DFT results

rhombohedral Hf2KO12V3 (R-3c) was studied in r2SCAN+U, where its atomic volume equals 16.8 Å^3/atom. tetragonal Cd2ISb (I-42d) (temperature: 300) was studied in Boltzmann equation in PET-MAD, on a structure that the potential relaxed and DFT didn't, where its mean relative phonon linewidth at 300 K (BTE, machine-learning potential) equals 13.10 %. MgZn2P2 (P-3m1) was studied in r2SCAN+rVV10, where its compression modulus equals 82 GPa. Within HSE06, on the structure from r2SCAN, monoclinic Gd2O3 (C2/m) is found to have an ion-clamped dielectric constant of 4.07. As measured, Gd2O3 (phase not stated) has an electronic permittivity of 4.4 (from n squared). Within r²SCAN, a tetragonal P2SnTeZn2(116) slab (I-4m2) is found to have a surface energy σ of 0.61 J m-2. tetragonal AlRu4Si3 (P4/mmm) was studied in r²SCAN, where its shear modulus equals 123 GPa and its Young's modulus E equals 321 GPa. a tetragonal GeNi2Sc2Te(213) slab (I-42d) (NSP calculation) was studied in r²SCAN (remark: may be polar), where its surface energy σ equals 1.53 J m-2. hexagonal Cl9NaTi2 (P63/m) (temperature: 300) was studied in r2SCAN+U+rVV10, where its r²SCAN+U Boltzmann transport lattice thermal conductivity κ_lat along [001] at 300 K equals 0.83 W m⁻¹ K⁻¹. tetragonal F2OPb2 (P42/nmc) was studied in HSE, where its calculated minimum vertical gap between the valence and conduction bands equals 4.16 eV, its density equals 7.83 g/cm3 and its energy above the lowest-energy combination of other phases equals -13 meV/atom. As measured, it has a density of 8.16 g/cm³ (single crystal, measured density). Within r²SCAN, tetragonal GaInMg2N4Sr (P42/m) is found to have a density of 5.04 g/cm3, an energy above the lowest-energy combination of other phases of 24 meV/atom and an energy of cohesion of 3.98 eV/atom. Within r2SCAN+U, NiNb2O6 (P21/c) is found to have a calculated band-gap energy of 3.09 eV. In the lab, NiNb2O6 (columbite-type orthorhombic, Pbcn) shows a band gap of 2.2 eV. Within r²SCAN, Cu3VSe4 (P-43m) (temperature: 300) is found to have a maximum directional lattice thermal conductivity at 300 K from the Boltzmann transport equation with r2SCAN of 7.34 W m⁻¹ K⁻¹, an average LTC at 300 K excluding isotope scattering, from r2SCAN Boltzmann transport calculations of 7.51 W m⁻¹ K⁻¹, a four-phonon (4ph) share of scattering among the phonons responsible for heat transport at 300 K from the Peierls–Boltzmann equation in r2SCAN of 12.5 %, a phonon MFP at 50% of cumulative κ_L at 300 K from the Boltzmann transport equation with r2SCAN of 114.0 nm, a lattice thermal conductivity κ_a at 300 K from r2SCAN BTE calculations of 7.34 W m⁻¹ K⁻¹ and a phonon thermal conductivity along b at 300 K from r²SCAN Boltzmann transport calculations of 7.34 W m⁻¹ K⁻¹. Measurements on it find a thermal conductivity of 3.7 W/(m K) (polycrystal, 323 K). Within HSEsol, tetragonal BaN5ReY2 (I4/mcm) is found to have a calculated minimum vertical gap between the valence and conduction bands of 0.71 eV, a calculated E_gap with SO coupling of 0.64 eV, a density of 7.27 g/cm3 and an energy above the lowest-energy combination of other phases of 119 meV/atom. Cd6TeO6F6 (R-3) was studied in r²SCAN, where its compression modulus equals 120 GPa. Within r2SCAN+U, monoclinic Li2MgO4Ti (C2/m) is found to have an atomic volume of 9.0 Å^3/atom. orthorhombic LuNdO6Sc2 (Pmc21) was studied in r2SCAN, from the elastic constants, where its v_L (polycrystal) equals 6.56 km s⁻¹, its shear-wave speed in the polycrystal equals 3.56 km s⁻¹ and its Debye temperature θ_D calculated from elastic constants equals 509 K. Within r²SCAN, a hexagonal BaHgSn(10-12) slab (P63/mmc) is found to have a surface energy σ of 0.59 J m-2. a tetragonal I6PdTl4(101) slab (P4/mnc) was studied in r2SCAN+rVV10, where its surface energy σ equals 0.20 J m-2. Within HSE, rhombohedral IrLa6O12 (R-3) is found to have a calculated minimum vertical gap between the valence and conduction bands of 2.29 eV. monoclinic ordered W0.5Mo0.5Te2 (Cm) was studied in r²SCAN, where its compression modulus equals 26 GPa. tetragonal As4Ge3 (I-42m) was studied in r²SCAN, where its shear modulus equals 33 GPa and its Young's modulus E equals 82 GPa. cubic Nb3Zr (Fm-3m) was studied in r²SCAN, where its atomic volume equals 19.0 Å^3/atom. Within HSE, orthorhombic F2O10PbTa3TeTl (P212121) is found to have a calculated band-gap energy of 4.73 eV. Within r²SCAN, rhombohedral BeCu2Sr (R-3m) is found to have an Allen-Dynes logarithmic average frequency ω_ln calculated with the r2SCAN functional of 17.2 meV, a defect-free London length λ_L with the r2SCAN functional of 39 nm, an intrinsic coherence length ξ_0 from r²SCAN of 1270 nm and an electron–phonon coupling constant times mean square phonon energy in r2SCAN of 301 meV².